Calculations on a neutral S-on-P antisite in CoPS (Pmn21) (24-atom cell) with mTASK yield a theoretical E<sub>LUMO</sub> − E<sub>HOMO</sub> of 0.000 eV.
Calculations on Hg substituting for Ga (5-fold site) in Y3Au7Ga4 (P-1) (1 in 8) with SCAN+rVV10 (remark: doubtful: it includes the strain energy of another functional's geometry) yield a substitutional energy of 1.09 eV.
With r2SCAN, we obtain for a Zn substitutional on Pt (next to 4 Co and 8 Pt) in CoPt<sub>3</sub> (Pmmm) (4.17% Zn) a cell parameter a of 2.720 Å, a b-axis length of 3.856 Å, a length of lattice vector c of 5.492 Å, a ⟨d<sub>NN</sub>⟩ (dopant site, 12-fold coordination) of 2.722 Å and a change in average atomic volume of -0.281 %.
Calculations on the (100) Ag<sub>2</sub>LaPd<sub>5</sub> surface (I4/mmm) (6.2 Å film) with HSE06 (remark: doubtful: it includes the strain energy of another functional's geometry) yield a surface energy σ of 1.19 J m⁻².
Calculations on a BeHgZnTe3(010) slab (Imm2, No. 44) (thickness t = 4.3 Å) with sX-LDA yield a theoretical E<sub>g</sub> of 2.10 eV.
Calculations on the (001) CoGa<sub>2</sub>Zr surface (Cmcm) (9.5 Å film) with HSE06 yield a D(E) averaged from about 0.2 eV below to about 0.2 eV above E<sub>F</sub> of 0.254 states/eV per atom.
Calculations on NbO<sub>4</sub>Y (P2/c) with r²SCAN+D3(BJ) yield an atomic volume of 12.1 Å^3/atom. As measured, NbO4Y (C2/c) has a volume of 12.22 Å³/atom (diffraction).
With PET-MAD-S 1.6 (machine-learned potential), we obtain for SiSn<sub>2</sub>Ti<sub>3</sub>Zr<sub>3</sub> (P-62m) a bulk modulus B of 98 GPa.
With r²SCAN+D3(BJ), we obtain for a P substitutional on S (site 1 of 2) in GaHS (P1) (1 in 8) a cell parameter a of 3.622 Å, a b-axis length of 3.622 Å, a length of lattice vector c of 9.947 Å, a ⟨d<sub>NN</sub>⟩ (dopant site, 3-fold coordination) of 2.292 Å and a change in average atomic volume of 0.381 %.
With r2SCAN, we obtain for PdSi<sub>4</sub>Ti<sub>2</sub>Zr (Pm) a cell parameter a of 5.171 Å, a b-axis length of 3.699 Å, a length of lattice vector c of 6.536 Å and a lattice angle β of the conventional cell of 94.71 degrees.
With optB88-vdW, we obtain for Sc3RuGa3Ge2 (P31m) a D(E) averaged from about 0.4 eV below to about 0.4 eV above E<sub>F</sub> of 0.342 states/eV per atom.
With HSE03, we obtain for the (001) surface of CaPdAs2 (Cmcm) (4.6 Å film) a theoretical E<sub>g</sub> of 0.00 eV.
With LDA, we obtain for the (110) surface of Co2Ni2GeSi3 (Fmm2) (8.8 Å film) (remark: doubtful: it includes the strain energy of another functional's geometry) a surface energy σ of 1.53 J m⁻².
Calculations on the (100) surface of Ga2AlAs3 (C2) (6.0 Å film) with r2SCAN yield an EA of 4.76 eV.
With HSE12, we obtain for GeLaRu<sub>2</sub>Si (I4mm) a D(E) averaged from about 0.4 eV below to about 0.4 eV above E<sub>F</sub> of 0.316 states/eV per atom.
With HSE06, we obtain for the (11-20) N<sub>3</sub>Ta<sub>2</sub>W surface (P-6m2) (7.3 Å film) (remark: doubtful: it includes the strain energy of another functional's geometry) a surface energy σ of 2.74 J m⁻².
With MS-B86bl, we obtain for Ag<sub>3</sub>S<sub>3</sub>Te (P2<sub>1</sub>/m) a ΔE<sub>f</sub> of 0.13 eV per atom.
Calculations on a neutral Cu monovacancy in CuTi<sub>6</sub>Zn (P4/mmm) (32-atom cell) with r2SCAN yield an average outward displacement of the defect's nearest neighbors of 0.009 Å and a maximum host-atom displacement Δr<sub>max</sub> of 0.048 Å.
With r2SCAN, we obtain for Al<sub>2</sub>MoNbTi (P-1) an atomic volume of 16.1 Å^3/atom.
With HSE12s, we obtain for a (101) film of Zr5Ga3 (about 7 Å thick, with In for the outermost Ga) a workfunction of 3.86 eV.
With PET-OMAD-S (machine-learned potential), we obtain for Ba5Se4Te (Immm) an atomic volume of 36.6 Å^3/atom.
Calculations on the (100) NiPtTiZn surface (I-4m2) (7.6 Å film) with r²SCAN+rVV10 yield a D(E) averaged from about 0.2 eV below to about 0.2 eV above E<sub>F</sub> of 0.718 states/eV per atom.
With PBEsol, we obtain for Hf substituting for V in NaAgV2O4F4 (P2/c) (1 in 8) a theoretical width of the largest electronic gap close to E<sub>F</sub> of 1.113 eV and a theoretical E<sub>LUMO</sub> − E<sub>HOMO</sub> of 0.247 eV.
With HSE06+D3(BJ), we obtain for a nanosheet of HfTe<sub>6</sub>Ti<sub>2</sub> (P-31m) (4 layers) a theoretical E<sub>g</sub> of 0.00 eV.
Calculations on a Mn substitutional on Cu in CuRh<sub>2</sub>Si (Fm-3m) (1 in 8) with PBEsol yield a substitutional energy of -0.12 eV.
Calculations on the (100) CaLa<sub>2</sub>Mg<sub>5</sub> surface (I4/mmm) (5.0 Å film) with HSE06 (remark: doubtful: the cells may differ in a second way, such as a distortion that only some of them made, so their differences needn't come from the stated change) yield a D(E) averaged from about 0.2 eV below to about 0.2 eV above E<sub>F</sub> of 0.624 states/eV per atom.
With PBEsol, we obtain for the (11-20) Cl<sub>6</sub>LiRbSn surface (P312) (6.5 Å film) an EA of 4.50 eV.
Calculations on a neutral Zr monovacancy (8-fold site) in SSn<sub>3</sub>Zr<sub>5</sub> (P6<sub>3</sub>/mcm) (36-atom cell) with OFR2 yield a D(E) averaged from about 0.4 eV below to about 0.4 eV above E<sub>F</sub> of 0.591 states/eV per atom.
Calculations on Ti2MoC3 (Pnma) with PET-OMat-S (machine-learned potential) (remark: without LO-TO splitting) yield an ω<sub>max</sub>(Γ) of 664 cm^-1.
Calculations on the (001) BiScZr surface (P4/nmm) (7.9 Å film) with r2SCAN yield a D(E) averaged from about 0.2 eV below to about 0.2 eV above E<sub>F</sub> of 0.736 states/eV per atom.
Calculations on the (010) Co2Si-type Pd<sub>2</sub>Sn surface (6.5 Å film) with r2SCAN yield a workfunction of 4.61 eV.
Calculations on HfSb<sub>2</sub>Ta (P2<sub>1</sub>) with r2SCAN yield a crystal density of 11.99 g/cm³, a nearest-neighbor distance averaged over all atoms of 2.839 Å, a cell parameter a of 5.506 Å, a b-axis length of 5.508 Å, a length of lattice vector c of 5.507 Å and a lattice angle β of the conventional cell of 91.01 degrees.